{"compound": "Ga2Al2N3Sb", "space_group": "No. 6", "method": "r2SCAN", "lattice parameter a [angstrom]": 4.525, "unit-cell edge length b [angstrom]": 3.191, "lattice parameter c [angstrom]": 8.236, "crystallographic density D_x [g/cm3]": 4.990, "mean distance to the closest neighbouring atom [angstrom]": 2.002, "∠(a, c) of the conventional cell [deg]": 91.48}
{"compound": "6H-BaTiO3", "method": "MACE-MPA-0 (machine-learned potential)", "mean atomic volume [Å^3/atom]": 13.6, "lab value": "volume 13.21 Å³/atom (296 K, diffraction)"}
{"compound": "Hf3Zr2N5", "space_group": "R-3m", "method": "PET-MAD-S 1.6 (machine-learned potential)", "mean atomic volume [Å^3/atom]": 11.8}
{"compound": "Co3Cu", "space_group": "No. 187", "method": "EAM (force field)", "VRH shear modulus G [GPa]": 64.03, "Hill-averaged Young's modulus [GPa]": 170.0, "elastic constant C11 [GPa]": 251.5, "elastic constant C12 [GPa]": 139.8, "elastic constant C13 [GPa]": 96.53, "elastic constant C33 [GPa]": 308.5}
{"compound": "ordered In0.5Ga0.5Te", "space_group": "No. 160", "method": "PBE+D3(BJ)", "crystallographic density D_x [g/cm3]": 5.625, "mean distance to the closest neighbouring atom [angstrom]": 2.697, "lattice parameter a [angstrom]": 4.196, "lattice parameter c [angstrom]": 25.54, "average Te-site bond length (3 nearest neighbors) [angstrom]": 2.775}
{"compound": "InNa3Se2", "space_group": "No. 47", "method": "r2SCAN", "remark": "doubtful: the k-mesh, or the interpolation on it, may be too coarse", "mean atomic volume [Å^3/atom]": 31.5}
{"compound": "HfZr3O8", "space_group": "P-4m2", "system": "+3.6% uniaxial strain along [001], other dimensions held", "method": "PBEsol", "m_e* [m_e]": 0.93}
{"compound": "TiTaMo6", "space_group": "No. 123", "method": "PBE", "mean atomic volume [Å^3/atom]": 16.0}
{"compound": "Ti4MoAl3", "space_group": "Cm", "method": "WC", "theoretical bandgap energy [eV]": 0.00}
{"compound": "LuYIn4Ga2", "space_group": "No. 25", "method": "PBEsol", "lattice parameter a [angstrom]": 4.371, "unit-cell edge length b [angstrom]": 4.449, "lattice parameter c [angstrom]": 8.906, "crystallographic density D_x [g/cm3]": 8.271, "mean distance to the closest neighbouring atom [angstrom]": 3.080, "shortest Y–neighbor distance in the first coordination shell [angstrom]": 3.069}
{"compound": "AgAu7", "space_group": "No. 225", "method": "PET-OMat-S (machine-learned potential)", "B_0 [GPa]": 127}
{"compound": "NaMgF3", "space_group": "Cmcm", "system": "started as Cmcm", "method": "r2SCAN+rVV10", "relative energy vs. the Pnma polymorph [meV/atom]": 26.35}
{"compound": "Al4PN3", "space_group": "No. 215", "method": "PBE+D3", "remark": "doubtful", "VRH shear modulus G [GPa]": 81.83, "Hill-averaged Young's modulus [GPa]": 207.6, "elastic constant C11 [GPa]": 216.9, "elastic constant C12 [GPa]": 115.9, "elastic constant C44 [GPa]": 113.1, "isotropic Poisson ratio (VRH)": 0.269}
{"compound": "Ga4TeSe3", "space_group": "P3m1", "system": "-2.25% uniaxial strain along [1-100]", "method": "PBEsol+D3(BJ)", "theoretical direct gap E_g,dir [eV]": 0.329}
{"compound": "PtSe2", "system": "sheet", "method": "PBE", "mean distance to the closest neighbouring atom [angstrom]": 2.529, "geometric thickness (center to center of the outermost atoms) [angstrom]": 2.620, "lattice parameter a [angstrom]": 3.747, "average Pt-site bond length (6 nearest neighbors) [angstrom]": 2.529}
{"compound": "SnO", "system": "sheet, +1.5% uniaxial strain along a shortest lattice vector", "method": "MS2", "valence band maximum below the vacuum level [eV]": 5.75}
{"compound": "Al3As2Sb", "space_group": "P3m1", "method": "r2SCAN+D3(BJ)", "m_e* [m_e]": 0.21}
{"compound": "TaTiRe2", "space_group": "No. 10", "method": "PET-OMAD-S (machine-learned potential)", "mean atomic volume [Å^3/atom]": 15.4}
{"compound": "Sc5YN6", "space_group": "No. 12", "method": "PET-MAD-S 1.6 (machine-learned potential)", "VRH shear modulus G [GPa]": 155.1, "Hill-averaged Young's modulus [GPa]": 362.8, "isotropic Poisson ratio (VRH)": 0.170, "longitudinal acoustic velocity (polycrystalline average) [km s⁻¹]": 9.162, "v_t (polycrystal) [km s⁻¹]": 5.779, "θ_D from elastic constants [K]": 830.5}
{"compound": "Ga7P4As3", "space_group": "No. 160", "system": "lattice parameters set to In7P4As3 values", "method": "PBE", "mean distance to the closest neighbouring atom [angstrom]": 2.589, "average Ga-site bond length (4 nearest neighbors) [angstrom]": 2.623}
{"compound": "MoMn", "space_group": "No. 65", "system": "ε_[100] = -1%, uniaxial", "method": "LDA", "electronic DOS in a window of about ±0.2 eV centered on the Fermi energy [states/eV per atom]": 1.099, "average band velocity magnitude at E_F [10⁵ m/s]": 4.025, "spin polarisation of the electronic states near the Fermi level [%]": 40.33, "maximum local spin moment [μ_B]": 1.345}
{"compound": "Sn4S7Se", "space_group": "P3m1", "method": "PET-MAD-S 1.6+D3(BJ) (machine-learned potential)", "lowest zone-center optical phonon frequency (negative if imaginary) [1/cm]": 19.09}
{"compound": "B1 PbS", "system": "(001)-plane biaxial strain: -0.75%", "method": "PET-OMat-S (machine-learned potential)", "lowest zone-center optical phonon frequency (negative if imaginary) [1/cm]": 39.56}
{"compound": "W3MoS7Te", "system": "sheet, under an in-plane biaxial strain of -1.2%", "method": "PW91", "remark": "doubtful", "conduction band minimum below the vacuum level [eV]": 3.59}
{"compound": "As2P5I3", "space_group": "No. 8", "system": "at 4 GPa", "method": "LDA", "theoretical bandgap energy [eV]": 0.00}
{"compound": "Pb2ZrNbO6", "space_group": "No. 123", "method": "PBEsol", "formation energy per atom [eV per atom]": -2.30}
{"compound": "Sc3BBi", "space_group": "Pm-3m", "method": "PBEsol", "formation energy per atom [eV per atom]": -0.61}
{"compound": "Ge5SiN8", "space_group": "I-4", "method": "HSE06@PBE", "theoretical direct gap E_g,dir [eV]": 3.820}
{"compound": "Au3Cu3Sn2", "space_group": "R-3m", "method": "MACE-MPA-0 (machine-learned potential)", "elastic constant C11 [GPa]": 130.4, "elastic constant C12 [GPa]": 95.72, "elastic constant C13 [GPa]": 79.60, "elastic constant C33 [GPa]": 73.40, "elastic constant C44 [GPa]": 2.47}
{"compound": "ordered GaP0.5As0.5", "space_group": "No. 31", "method": "r2SCAN", "formation energy per atom [eV per atom]": -0.48}
{"compound": "Ge5Si", "space_group": "No. 156", "system": "(11-20)-plane biaxial strain: +0.75%", "method": "Tersoff (force field)", "mean atomic volume [Å^3/atom]": 22.4}
{"compound": "AuAlSe2", "space_group": "No. 194", "method": "mBJ", "m_e* [m_e]": 0.19}